Calculated properties

Hg6PbMgSe8 (No. 6) by PET-OMat-S (machine-learned potential) (remark: without LO-TO splitting) → highest-frequency Γ mode without LO–TO splitting 243 1/cm
CH4 (I-43m), at 1 GPa by DFT-LDA (remark: without LO-TO splitting) → highest-frequency Γ mode without LO–TO splitting 3055 1/cm
Pd3MnHf4 (No. 123) by DFT (PBEsol) (remark: without LO-TO splitting) → highest-frequency Γ mode without LO–TO splitting 226 1/cm
TaAs (I41md) by DFT (r2SCAN) (remark: without LO-TO splitting) → highest-frequency Γ mode without LO–TO splitting 258 1/cm; vs measured: highest zone-centre phonon = 261 cm⁻¹ (at room temperature, by polarised Raman scattering, on a single crystal)
AuW (No. 221) by EAM (force field) (remark: without LO-TO splitting) → highest-frequency Γ mode without LO–TO splitting 140 1/cm
In2AgAu2Pd (No. 160) by PET-OMat-S (machine-learned potential) (remark: without LO-TO splitting) → highest-frequency Γ mode without LO–TO splitting 145 1/cm
Zr2LaNaO6 (No. 123) by MACE-MPA-0 (machine-learned potential) (remark: without LO-TO splitting) → highest-frequency Γ mode without LO–TO splitting 772 1/cm
Mo3V4 (No. 139) by PET-OMAD-S (machine-learned potential) (remark: without LO-TO splitting) → highest-frequency Γ mode without LO–TO splitting 292 1/cm